{"compound": "monoclinic ScTaCoSi2", "space_group": "No. 12", "method": "DFT-r2SCAN", "density of states N(E) averaged over approximately E_F ± 0.2 eV [states/eV per atom]": 0.599}
{"compound": "rhombohedral Ta3In2Se6", "space_group": "No. 155", "method": "PET-MAD-S 1.6 (machine-learned potential)", "bulk modulus B_0 [GPa]": 40}
{"compound": "rhombohedral Ir2CuAl4", "space_group": "No. 166", "method": "DFT-r2SCAN", "enthalpy of formation [eV atom⁻¹]": -0.79}
{"compound": "cubic CoCu3", "space_group": "No. 221", "method": "DFT-PBEsol", "mean atomic volume [Å3/atom]": 11.1}
{"compound": "orthorhombic In2AsPS6", "space_group": "No. 44", "method": "DFT-HSE06", "computed bandgap energy [eV]": 2.02}
{"compound": "tetragonal Ta5Sn3", "space_group": "No. 140", "method": "PET-MAD-S 1.6 (machine-learned potential)", "mean atomic volume [Å3/atom]": 19.1}
{"compound": "B2 CoSi", "method": "HSE12s", "magnetization M [Bohr magnetons per atom]": 0.47}
{"compound": "monoclinic In4SiS4", "space_group": "No. 9", "system": "+1% [010] uniaxial strain", "method": "DFT-PBEsol", "remark": "doubtful", "m_e* [m_0]": 0.24}
{"compound": "cubic MnFe", "space_group": "No. 221", "method": "DFT (LDA)", "density of states N(E) averaged over approximately E_F ± 0.2 eV [states/eV per atom]": 1.191, "average band velocity magnitude at E_F [10⁵ m/s]": 3.048, "spin polarization around the Fermi energy [%]": 47.68, "largest local spin magnetic moment μ_spin [μB]": 1.725}
{"compound": "monoclinic Pb3MoO6", "space_group": "No. 12", "method": "WC", "computed bandgap energy [eV]": 0.98}
{"compound": "hexagonal Y3IrAl3SnGe", "space_group": "No. 174", "system": "+0.75% [11-20] uniaxial strain", "method": "MACE-MPA-0 (machine-learned potential)", "ΔE vs. the undeformed cell [meV per atom]": 0.326, "stress along the uniaxial loading direction (positive for tension) [GPa]": 0.666}
{"compound": "monoclinic CuHgAlTe3", "space_group": "No. 8", "method": "PBEsol+U", "computed direct band gap [eV]": 0.391}
{"compound": "monoclinic In3AlP3As", "space_group": "No. 8", "method": "DFT-r2SCAN", "a-axis lattice constant [angstrom]": 8.273, "unit-cell edge length b [angstrom]": 8.259, "c [angstrom]": 7.142, "volumetric mass density [g/cm^3]": 4.493, "average distance from each atom to its closest neighbor [angstrom]": 2.456, "conventional unit-cell parameter β [deg]": 125.2}
{"compound": "tetragonal Mg3Lu4Al", "space_group": "No. 123", "system": "keeping the Mg3Sc4Al lattice", "method": "SCAN", "density of states N(E) averaged over approximately E_F ± 0.2 eV [states/eV per atom]": 0.746}
{"compound": "tetragonal Y2CuZn4Ga3", "space_group": "No. 115", "system": "(100) biaxial strain, ε = -1%", "method": "DFT-r2SCAN", "remark": "doubtful", "density of states N(E) averaged over approximately E_F ± 0.2 eV [states/eV per atom]": 0.305}
{"compound": "tetragonal NbW4Mo5", "space_group": "No. 123", "method": "LAK", "computed bandgap energy [eV]": 0.00}
{"compound": "monoclinic SiO2", "space_group": "No. 14", "method": "DFT-PBEsol", "lowest optical phonon frequency at Γ (imaginary shown as negative) [cm-1]": 20.84, "mean clamped-ion dielectric constant": 2.469, "directionally averaged long-wavelength refractive index": 1.571, "lab value": "SiO2 (amorphous): electronic permittivity 2.25; SiO2 (quartz, P3121): refractive index 1.553 (at 589.3 nm, 293 K)"}
{"compound": "monoclinic C10H4Br2N4S4", "space_group": "No. 14", "system": "under 2 GPa", "method": "r2SCAN+D3(BJ)", "mean atomic volume [Å3/atom]": 13.4, "lab value": "C10H4Br2N4S4 (P21/c) at ambient pressure: volume 15.41 Å³/atom (296 K, diffraction)"}
{"compound": "RuO2", "space_group": "P42/mnm", "method": "CHGNet 0.3.0 (machine-learned potential)", "mean atomic volume [Å3/atom]": 10.8, "lab value": "volume 10.45 Å³/atom (diffraction)"}
{"compound": "rhombohedral C4Si", "space_group": "No. 160", "system": "+1.2% [0001] uniaxial strain", "method": "DFT-r2SCAN", "m_e* [m_0]": 0.43}
{"compound": "orthorhombic Sc4AsTeSeS", "space_group": "No. 74", "system": "Imma ordering, 50% unlike pairs", "method": "DFT-PBEsol", "computed bandgap energy [eV]": 0.00}
{"compound": "cubic FeMgIn3", "space_group": "No. 221", "method": "AM05", "remark": "not the ground state; doubtful", "density of states N(E) averaged over approximately E_F ± 0.2 eV [states/eV per atom]": 0.592}
{"compound": "Sc4ZrAu", "space_group": "P4/mmm", "method": "DFT-r2SCAN", "mean atomic volume [Å3/atom]": 23.0}
{"compound": "orthorhombic TaWRhNi5", "space_group": "No. 38", "method": "DFT-r2SCAN", "density of states N(E) averaged over approximately E_F ± 0.2 eV [states/eV per atom]": 0.622}